First-principles data

[GGA-PBEsol] HfZrTi2N4 [Pmmm], neutral N vacancy (next to 2 Hf and 4 Ti), 32-atom cell: N(E) within ~0.4 eV of E_F = 0.391 states/eV per atom
[GGA-PBEsol] InAl2Sb3 [I-4m2], (100) surface, 4.4 Å film: E_vac − E_VBM = 4.98 eV
[GGA-PBE] γ-Si3N4 [Fd-3m], Fe substituting for Si (6-fold site), 16.7% Fe: total spin moment m_s of the cell = 2 μ_B, highest spin moment of any atom = 1.720 μ_B
[GGA-PBE] (11-20) ordered Hg₀.₅Zn₀.₅S₀.₇₅Se₀.₂₅ surface [#156], slab thickness = 4.1 Å: average nearest-neighbor distance ⟨d_NN⟩ = 2.361 Å, extent of the slab's atomic coordinates along the surface normal = 2.534 Å, minimum nearest-neighbour distance = 2.273 Å
[GGA-PBE] barium germanide BaGe₃ [#194], (10-11) surface plane, slab thickness = 3.8 Å: electron affinity χ = 3.12 eV
[AM05] Al2O3 [R3m], neutral Al vacancy (6-fold site), 35-atom cell, Al-rich (remark: doubtful: it includes the strain energy of another functional's geometry): energy of formation = 11.33 eV
[GGA-PBE] K₂ReICl₅ [#107]: cell volume per atom = 30.9 Å³/atom
[r²SCAN] C2Si [P3m1]: formation energy = 0.21 eV per atom
[r²SCAN] A15 Nb₃Pb: length of lattice vector a = 5.350 Å; vs observed: a = 5.27 Å (Cr3Si type)
[GGA-PBE] CrFe4 [C2/m], (100) surface, 11.4 Å film (remark: doubtful): N(E) within ~0.2 eV of E_F = 0.833 states/eV per atom, spin polarization ratio near the Fermi energy = 7.89 %, highest spin moment of any atom = 2.643 μ_B
[GGA-PBE] SrFe2As2 [I4/mmm], neutral Sr vacancy, 25-atom cell: N(E) within ~0.4 eV of E_F = 0.817 states/eV per atom
[GGA-PBE] WMo3Ge4Si4 [P4mm]: length of lattice vector a = 4.641 Å, cell length c = 8.087 Å
[r²SCAN] Ti2CN [P-3m1], (10-10) surface, 7.8 Å film: N(E) within ~0.2 eV of E_F = 0.594 states/eV per atom
[GGA-PBE] strontium chromium nitride Sr₃CrN₃ [#176], (0001) surface plane, slab thickness = 13.1 Å (remark: doubtful): specific surface energy = 0.62 J/m^2
[r2SCAN+D4] SrAl₄ intermetallic [#139], (100) surface plane, slab thickness = 8.8 Å: vacuum work function = 3.75 eV; vs observed: SrAl4 (body-centred tetragonal, I4/mmm): work function = 3.05 eV (film, (001) face, UPS secondary electron cutoff)
[PBE+D3(BJ)] Cs2SnF6 [P-3m1], (11-20) surface, 12.6 Å film: E_vac − E_VBM = 7.62 eV
[GGA-PBE] sodium silver chloride Na₄AgCl₅ [#71], substitutional sulfur on the chlorine site (site 2 of 3), sublattice concentration 1/15: length of lattice vector a = 4.020 Å, b-axis length = 5.654 Å, cell length c = 20.00 Å, mean distance between the dopant and its 6 nearest neighbours = 2.783 Å, ΔV_atom/V_atom = 0.023 %
[GGA-PBEsol] silver selenide AgSe, (110) slab, around 10 Å in thickness: vacuum work function = 5.88 eV
[GGA-PBEsol] ordered PbS₀.₆Se₀.₄ [#71]: calculated band gap = 0.30 eV
[GGA-PBE] hafnium tantalum carbide HfTaC₂ [#166], neutral hafnium antisite on the tantalum site, 28-atom simulation cell, with respect to the elemental phases (remark: doubtful: it includes the strain energy of another functional's geometry): energy of formation = -0.53 eV
[r2SCAN+rVV10] niobium dioxide [#88], neutral vacancy on the oxygen sublattice (site 2 of 2), niobium-rich, 24 atoms/cell (remark: doubtful: it includes the strain energy of another functional's geometry): energy of formation = 2.17 eV
[PBE+D3(BJ)] WSeTe [#186], 2D form, 2-layer-thick film (remark: doubtful): electron affinity χ = 4.44 eV
[r2SCAN+SOC] ordered SnSi₁.₅Ge₀.₅C₂ [#8], substitutional boron on the carbon site (site 4 of 4), sublattice concentration 1/12: N(E) within ~0.4 eV of E_F = 0.066 states/eV per atom
[r²SCAN] CaMgCr4O8 [F-43m] (remark: not the ground state; doubtful: it includes the strain energy of another functional's geometry): formation energy = -2.63 eV per atom